Simulation summary

## GeSiO4 (space group Cmmm), under uniaxial strain of +1.5% in the [100] direction
rigid-ion Morse (force field) results
cell volume per atom: 8.9 Å3/atom

## GaZn (space group P4/mmm)
DFT-PBE results
cell volume per atom: 17.5 Å3/atom

## TaNbP2 (space group P3m1)
DFT (r2SCAN) results
cell volume per atom: 19.7 Å3/atom

## Er4GdAl15 (space group R-3m)
PBE+U results
cell volume per atom: 19.2 Å3/atom

## Mn2CoCuSb2 (space group R3m)
PET-OMat-S (machine-learned potential) results
cell volume per atom: 17.6 Å3/atom

## kesterite Cu2ZnSnSe4 (space group I-4), at 1 GPa
DFT-PBE results
cell volume per atom: 23.6 Å3/atom
observed: Cu2ZnSnSe4 (I-42m) at ambient pressure: volume = 22.93 Å³/atom (diffraction)

## TaHf2WO8 (space group Cmm2)
DFT-PBEsol results
cell volume per atom: 12.0 Å3/atom

## SiGe5N8 (space group Pm), under uniaxial strain of +0.75% in the [001] direction
PET-OMAD-S (machine-learned potential) results
cell volume per atom: 12.1 Å3/atom